First-principles data

Compound  Symmetry  Case  experimental value  Functional  Remark  Result
ScAlN$_2$ (scandium aluminum nitride)  R3m, rhombohedral  +2% uniaxial strain along [0001]  -  PET-MAD-S 1.6 (machine-learned potential)  -  mean κ$_{lat}$ (T = 300 K) 76.37 W/m-K; in-plane (⊥ c) lattice thermal conductivity at 300 K 89.29 W/m-K; lattice thermal conductivity in the c direction at 300 K 50.52 W/m-K; isotopically pure lattice thermal conductivity κ$_{pure}$ at 300 K, averaged over x, y and z 76.41 W/m-K
GaAlN$_2$ (gallium aluminum nitride)  P-4m2, tetragonal  -  -  PET-MAD-S 1.6+D3(BJ) (machine-learned potential)  -  mean κ$_{lat}$ (T = 300 K) 115.9 W/m-K; in-plane (⊥ c) lattice thermal conductivity at 300 K 131.9 W/m-K; lattice thermal conductivity in the c direction at 300 K 83.75 W/m-K; isotopically pure lattice thermal conductivity κ$_{pure}$ at 300 K, averaged over x, y and z 125.9 W/m-K
zinc-blende BeS  F-43m  -  -  r2SCAN  -  mean κ$_{lat}$ (T = 300 K) 151.0 W/m-K; isotopically pure lattice thermal conductivity κ$_{pure}$ at 300 K, averaged over x, y and z 163.8 W/m-K
ZnCl2  I-42d  -  -  r2SCAN  -  mean κ$_{lat}$ (T = 300 K) 0.972 W/m-K; in-plane (⊥ c) lattice thermal conductivity at 300 K 0.747 W/m-K; lattice thermal conductivity in the c direction at 300 K 1.423 W/m-K; isotopically pure lattice thermal conductivity κ$_{pure}$ at 300 K, averaged over x, y and z 0.978 W/m-K
InAlN2  R-3m  -  -  PET-OMat-S (machine-learned potential)  -  mean κ$_{lat}$ (T = 300 K) 8.502 W/m-K; in-plane (⊥ c) lattice thermal conductivity at 300 K 8.337 W/m-K; lattice thermal conductivity in the c direction at 300 K 8.833 W/m-K; isotopically pure lattice thermal conductivity κ$_{pure}$ at 300 K, averaged over x, y and z 8.508 W/m-K
CaCd$_2$Sb$_2$ (calcium cadmium antimonide)  P-3m1, trigonal  at 4 GPa  CaCd2Sb2 (P-3m1) at ambient pressure: thermal conductivity 1.06 W/(m K) (295 K, less the electrons' part, measured total less a negligible Wiedemann-Franz part)  PBEsol  doubtful  mean κ$_{lat}$ (T = 300 K) 2.284 W/m-K; in-plane (⊥ c) lattice thermal conductivity at 300 K 2.319 W/m-K; lattice thermal conductivity in the c direction at 300 K 2.213 W/m-K; isotopically pure lattice thermal conductivity κ$_{pure}$ at 300 K, averaged over x, y and z 2.295 W/m-K
Mg$_3$ZnO$_4$ (magnesium zinc oxide)  R-3m, rhombohedral  -  -  r2SCAN  -  mean κ$_{lat}$ (T = 300 K) 12.60 W/m-K; in-plane (⊥ c) lattice thermal conductivity at 300 K 15.73 W/m-K; lattice thermal conductivity in the c direction at 300 K 6.347 W/m-K; isotopically pure lattice thermal conductivity κ$_{pure}$ at 300 K, averaged over x, y and z 13.22 W/m-K
HgZnTe$_2$ (mercury zinc telluride)  P-4m2, tetragonal  -3% biaxial strain in the (001) plane  -  PET-OMat-S (machine-learned potential)  -  mean κ$_{lat}$ (T = 300 K) 1.528 W/m-K; in-plane (⊥ c) lattice thermal conductivity at 300 K 1.657 W/m-K; lattice thermal conductivity in the c direction at 300 K 1.270 W/m-K; isotopically pure lattice thermal conductivity κ$_{pure}$ at 300 K, averaged over x, y and z 1.539 W/m-K
NaLiMgS$_2$ (sodium lithium magnesium sulfide)  P3m1, trigonal  -  -  r2SCAN  -  mean κ$_{lat}$ (T = 300 K) 3.692 W/m-K; in-plane (⊥ c) lattice thermal conductivity at 300 K 4.465 W/m-K; lattice thermal conductivity in the c direction at 300 K 2.147 W/m-K; isotopically pure lattice thermal conductivity κ$_{pure}$ at 300 K, averaged over x, y and z 3.717 W/m-K
HfSnO$_4$ (hafnium tin oxide)  I-4m2, tetragonal  -  -  PET-MAD-S 1.6 (machine-learned potential)  -  mean κ$_{lat}$ (T = 300 K) 19.16 W/m-K; in-plane (⊥ c) lattice thermal conductivity at 300 K 24.73 W/m-K; lattice thermal conductivity in the c direction at 300 K 8.001 W/m-K; isotopically pure lattice thermal conductivity κ$_{pure}$ at 300 K, averaged over x, y and z 19.37 W/m-K
alumina  Cmc2$_1$, orthorhombic  +3% biaxial strain in the (001) plane  unstrained Al2O3 (phase not stated): thermal conductivity 0.3 W/(cm K), or 30 W/(m K) (300 K)  PET-OMat-S (machine-learned potential)  -  mean κ$_{lat}$ (T = 300 K) 37.89 W/m-K; isotopically pure lattice thermal conductivity κ$_{pure}$ at 300 K, averaged over x, y and z 37.97 W/m-K
HfSiC$_2$  P6$_3$mc, hexagonal  at 2.5 GPa  -  r2SCAN  doubtful: two programs disagree under PBEsol  mean κ$_{lat}$ (T = 300 K) 39.69 W/m-K; in-plane (⊥ c) lattice thermal conductivity at 300 K 46.05 W/m-K; lattice thermal conductivity in the c direction at 300 K 26.95 W/m-K; isotopically pure lattice thermal conductivity κ$_{pure}$ at 300 K, averaged over x, y and z 40.85 W/m-K